{"compound": "tetragonal CaZr2Ir2(101) surface", "space_group": "I4/mmm", "method": "r²SCAN", "workfunction [eV]": 2.8}
{"compound": "orthorhombic Ag6ZnIn2(001) surface", "space_group": "Cmcm", "method": "r²SCAN", "surface energy per unit area [J/m²]": 0.7}
{"compound": "rhombohedral Sc2AsSe", "space_group": "R-3m", "system": "spin-orbit: if heavy", "method": "r²SCAN", "minimum over directions of the phonon-limited resistivity ρ at 300 K (r2SCAN, with SOC correction if any) [μΩ cm]": 17.68, "r2SCAN electrical resistivity anisotropy ratio (max/min, including any SOC correction)": 1.25, "electrical resistivity due to phonon scattering at 77 K in the Ziman approximation, using r2SCAN with any correction for spin-orbit interaction [μΩ cm]": 2.24, "relative increase in electron-phonon resistivity with temperature at 300 K in r²SCAN (spin-orbit correction included, if any) [% per K]": 0.377, "Drude momentum relaxation time of electrons at 300 K in r2SCAN, with any spin-orbit coupling correction included [fs]": 12.4, "unscreened plasma frequency (r2SCAN, spin-orbit corrected where applicable) [eV]": 4.57}
{"compound": "monoclinic Li2PdO3", "space_group": "C2/m", "method": "HSE", "calculated minimum direct energy gap [eV]": 3.39, "measured": "band gap 2.29 eV (UV-vis diffuse reflectance)"}
{"compound": "cubic BAs", "method": "r²SCAN+rVV10", "density ρ [g/cm³]": 5.23, "formation energy ΔE_cp relative to the most competing phases [meV atom⁻¹]": 7, "cohesive energy [eV atom⁻¹]": 4.80, "measured": "density 5.22 g/cm³ (zincblende, 300 K)"}
{"compound": "triclinic NaCa3MgFeSi4O14", "space_group": "P1", "method": "r²SCAN+U", "incompressibility [GPa]": 84}
{"compound": "orthorhombic Ba4Cu3Mn2O4S4(013) surface", "space_group": "Ibam", "method": "r²SCAN", "workfunction [eV]": 3.5}
{"compound": "cubic NaTl2MoF6(331) surface", "space_group": "Fm-3m", "method": "r²SCAN+U", "surface energy per unit area [J/m²]": 0.4}
{"compound": "stannite-type Cu2ZnGeS4", "method": "r²SCAN", "r2SCAN-BTE κ_l ∥ a at 300 K [W/m·K]": 9.61, "lattice thermal conductivity along the b axis at 300 K (BTE, r2SCAN) [W/m·K]": 9.61, "c-axis κ_lat at 300 K from first-principles Boltzmann transport (r²SCAN) [W/m·K]": 8.39, "MFP below which phonons contribute 50% of κ_lat at 300 K (r²SCAN, BTE) [nm]": 168.4, "isotopically pure average lattice thermal conductivity at 300 K (r2SCAN, BTE) [W/m·K]": 9.31, "r2SCAN BTE 4ph share of heat-carrying phonon scattering at T = 300 K [%]": 15.0}
{"compound": "triclinic Sr2La2MgTi3O12", "space_group": "P1", "method": "HSE", "calculated band gap [eV]": 3.6}
{"compound": "orthorhombic Sc5Si2Te", "space_group": "Cmcm", "method": "r²SCAN+rVV10", "volume [Å³/atom]": 20}
{"compound": "monoclinic Sc6GeS3", "space_group": "P2_1/m", "method": "r²SCAN", "electrical resistivity of a square nanowire 8 nm wide at 300 K (r2SCAN, with any SOC correction) [μΩ cm]": 163.5, "Drude momentum relaxation time of electrons at 300 K in r2SCAN, with any spin-orbit coupling correction included [fs]": 9.3, "electrical resistivity due to phonon scattering at 77 K in the Ziman approximation, using r2SCAN with any correction for spin-orbit interaction [μΩ cm]": 20.31, "unscreened plasma frequency (r2SCAN, spin-orbit corrected where applicable) [eV]": 1.92, "relative increase in electron-phonon resistivity with temperature at 300 K in r²SCAN (spin-orbit correction included, if any) [% per K]": 0.373, "r2SCAN electrical resistivity anisotropy ratio (max/min, including any SOC correction)": 1.32}
{"compound": "rhombohedral ScIn3S6", "space_group": "R3", "method": "strained cells' stresses (r²SCAN)", "longitudinal elastic stiffness given to AMSET [GPa]": 124}
{"compound": "orthorhombic ScIn2", "space_group": "Cmmm", "method": "r²SCAN", "minimum over directions of the phonon-limited resistivity ρ at 300 K (r2SCAN, with SOC correction if any) [μΩ cm]": 13.80}
{"compound": "Ba4P2O", "space_group": "Cmce", "method": "BSE on r²SCAN", "linear dichroism in P K-edge XAS [Mb]": 0.16, "BSE depth of the lowest-energy P K-edge XAS peak below the CBM [eV]": -4.2}
{"compound": "Lu2NS", "space_group": "P63/mmc", "method": "r²SCAN", "density ρ [g/cm³]": 10.12, "formation energy ΔE_cp relative to the most competing phases [meV atom⁻¹]": 16, "cohesive energy [eV atom⁻¹]": 6.15, "N(E_F) [per eV per atom]": 0.33}